Simulation summary

GGA-PBE gives ordered Sn0.125Si0.875 (R3) a cell parameter a of 9.735 Å, a lattice constant c of 5.823 Å, a calculated density of 3.287 g/cm3 and an average nearest-neighbour interatomic distance of 2.388 Å.
GGA-PBEsol predicts that PbIn9 (C2) (on the lattice of PbSn9) (remark: doubtful) has a density of states at the Fermi level of 0.486 states/eV per atom.
GGA-PBEsol gives HfNb2N3 (I4/mmm) (+1.5% biaxial strain in the (110) plane) a density of states within about 0.2 eV of the Fermi energy of 0.417 states/eV per atom, an E_strained − E_unstrained of 9.522 meV per atom and an average in-plane stress (tensile positive) of 9.376 GPa.
GGA-PBE gives VW4N5 (P-6m2) (-2.25% biaxial strain in the (0001) plane) a density of states within about 0.2 eV of the Fermi energy of 0.445 states/eV per atom, an E_strained − E_unstrained of 22.47 meV per atom and an average in-plane stress (tensile positive) of -16.50 GPa.
PBE+D3(BJ) gives InS (C2/m) (+1% biaxial strain in the (010) plane) a calculated Eg^dir of 1.355 eV. Experiment gives unstrained InS (orthorhombic, Pnnm) a smallest direct gap of 2.58 eV (single crystal, 10 K, optical absorption).
GW (G0W0 from PBE) predicts that alpha-quartz BeF2 has a calculated energy gap of 12.76 eV.
LAK predicts that ZrRe2Mo (P2/m) (under 10 GPa pressure) has a density of states within about 0.2 eV of the Fermi energy of 0.539 states/eV per atom and a mean Fermi speed of 6.193 10⁵ m/s.
DFT-LDA gives MoV3S8 (C2/m) a formation energy of -1.01 eV per atom.
rev-vdW-DF2 predicts that ordered Cd0.25Zn0.75S (P-43m) has a volume of 21.4 Å^3/atom.
GGA-PBE predicts that BAl2N3 (P63mc) has a reciprocal of the direction-averaged inverse hole effective mass of 0.763 m0.
PW91 predicts that ordered Ta0.75Nb0.25C (Cmmm) has a density of states within about 0.2 eV of the Fermi energy of 0.324 states/eV per atom.
r²SCAN gives KAlGeO4 (P31c) (on the lattice of KAlSiO4) (remark: doubtful) a reciprocal of the direction-averaged inverse hole effective mass of 2.215 m0.
GGA-PBEsol predicts that ZrMn6Al3As3 (P-6m2) has a cell parameter a of 4.998 Å, a lattice constant c of 8.266 Å, a calculated density of 6.747 g/cm3 and an average nearest-neighbour interatomic distance of 2.532 Å.
HSE gives ordered Hf0.25Ti0.25Zr0.5O2 (P-1) a calculated energy gap of 4.04 eV.
MACE-MPA-0 (machine-learned potential) predicts that NiRh2 (I4/mmm) has a Hill shear modulus of 111.6 GPa, a Young's modulus (Voigt–Reuss–Hill average) of 290.2 GPa, an elastic stiffness constant C11 of 419.8 GPa, an elastic stiffness constant C12 of 125.1 GPa, an elastic stiffness constant C13 of 193.2 GPa and an elastic stiffness constant C33 of 316.5 GPa.
WC gives Pb3HfNb2O9 (Cmmm) a volume of 13.5 Å^3/atom.